DFT results

Within r2SCAN, WC-type MoN in P-6m2 is found to have a bulk modulus of 370 GPa. Experimentally, MoN (P63mc) has a bulk modulus of 360 GPa (polycrystal, ultrasonic velocities). Sc2NbSbO8 in Cm was studied in PBEsol, where its E_form equals -2.7 eV per atom. Sn2Si3Ge5 in R3m (ε_biax = -1.5% in the (11-20) plane) was studied in PBE, where its ε⊥ (normal to the (11-20) plane) equals 0.835 %. Within PBE, L12 PtNi3 in Pm-3m is found to have a wavenumber of the lowest-lying optical phonon at the Brillouin zone centre (negative if imaginary) of 149.9 cm⁻¹.